Calculated properties

When Y2OH4 (R-3m) is calculated with HSE06, the volume is 9.6 A^3/atom.

When AlInTi₃Zn (I4/mmm, No. 139) is calculated with r²SCAN, the volume is 16.7 A^3/atom.

When MoTaW₂ (P2/m, No. 10) is calculated with SG4, the volume is 16.0 A^3/atom.

We ran r²SCAN+rVV10 on CdI2-type silicon(IV) sulfide and found that its volume is 18.2 A^3/atom. Measurements on SiS2 (I-42d) find a volume of 21.34 Å³/atom (diffraction).

We ran PET-OMat-S+D3(BJ) (machine-learned potential) on β-selenious anhydride (+1.6% equibiaxial strain in (001)) and found that its volume is 14.8 A^3/atom. When unstrained SeO2 (P42/mbc) is measured, the volume is 14.75 Å³/atom (286 K, diffraction).

We ran r²SCAN on Ti₅V (P6̄2m, No. 189) and found that its volume is 16.6 A^3/atom.

When AlMg₂NaS₄ (I4̄2m, No. 121) (+1.2% equibiaxial strain in (100)) is calculated with PET-OMat-S (machine-learned potential), the volume is 23.5 A^3/atom.

We ran r²SCAN on GaZn₂Zr (P4/mmm, No. 123) and found that its volume is 16.4 A^3/atom.

We ran PBEsol on Cu₂TaTi (P2/m, No. 10) and found that its volume is 14.4 A^3/atom.

When TlNbOBr4 (C2) (at 1 GPa) is calculated with rVV10, the volume is 26.4 A^3/atom.

When S₄SrW (I4₁/a, No. 88) is calculated with r²SCAN+SOC, the volume is 26.4 A^3/atom.

We ran vdW-DF3-opt2 on CuIrNbPt (Pmmm, No. 47) and found that its volume is 14.6 A^3/atom.

When AgCdLaSb₂ (P3m1, No. 156) is calculated with PBEsol, the volume is 27.5 A^3/atom.

We ran LDA on S₂Te₃Zn₅ (R3m, No. 160) and found that its volume is 23.4 A^3/atom.

When AuCuSc (P4/mmm, No. 123) is calculated with HISS, the volume is 16.8 A^3/atom.

When tantalum(IV) selenide (TaSe₂) (R3̄m, No. 166) (+1% equibiaxial strain in (0001)) is calculated with optB88-vdW, the volume is 23.5 A^3/atom. Measurements on unstrained TaSe2 (P63/mmc) find a volume of 21.58 Å³/atom (diffraction).

When PbCl4 (C2/c) (at 4.5 GPa) is calculated with LDA+SOC, the volume is 22.4 A^3/atom. In experiments on PbCl4 (C2/c) at ambient pressure, the volume is 30.40 Å³/atom (150 K, diffraction).

We ran HSE06 on MgSiZn (P6̄2m, No. 189) and found that its volume is 16.9 A^3/atom.

We ran r²SCAN on Ba₂Cd₂In (Immm, No. 71) and found that its volume is 34.8 A^3/atom.

We ran r²SCAN on KAlSiO4 (I-4) and found that its volume is 15.4 A^3/atom. As measured, KAlSiO4 (P63) has a volume of 14.32 Å³/atom (diffraction).

We ran r²SCAN on CaPd₂Sn (P4/mmm, No. 123) and found that its volume is 19.1 A^3/atom.

We ran r²SCAN on CuLi (Pm3̄m, No. 221) and found that its volume is 12.3 A^3/atom.

We ran r²SCAN on HfN₂Zn (P3m1, No. 156) (P = 5 GPa) and found that its volume is 11.7 A^3/atom.

When In3TeS2 (C2/m) is calculated with r²SCAN+D3(BJ), the volume is 30.1 A^3/atom.

When B2 NiMn (Pm-3m) is calculated with PET-OMat-S (machine-learned potential), the volume is 12.4 A^3/atom. In experiments on it, the volume is 13.23 Å³/atom (diffraction).

When Ga5NAs4 (R3m) is calculated with r²SCAN, the volume is 20.4 A^3/atom.

We ran HSE06 on InGa2Al3Sb6 (P3m1) (+2% biaxial strain in the (11-20) plane) and found that its volume is 31.0 A^3/atom.

We ran PET-OMat-S (machine-learned potential) on fct iron platinum (+3% strain applied along the [100] axis) and found that its volume is 14.2 A^3/atom. Measurements on unstrained FePt (P4/mmm) find a volume of 13.80 Å³/atom (diffraction).

When AlCaSi (Cmcm, No. 63) is calculated with r²SCAN, the volume is 20.8 A^3/atom.

When CrTa₅ (P4/mmm, No. 123) is calculated with HSEsol, the volume is 16.6 A^3/atom.

When AcK₂SbTe₄ (P2/m, No. 10) is calculated with BLYP, the volume is 42.4 A^3/atom.

When PF3 (Ama2) (at 2 GPa) is calculated with LDA, the volume is 13.5 A^3/atom.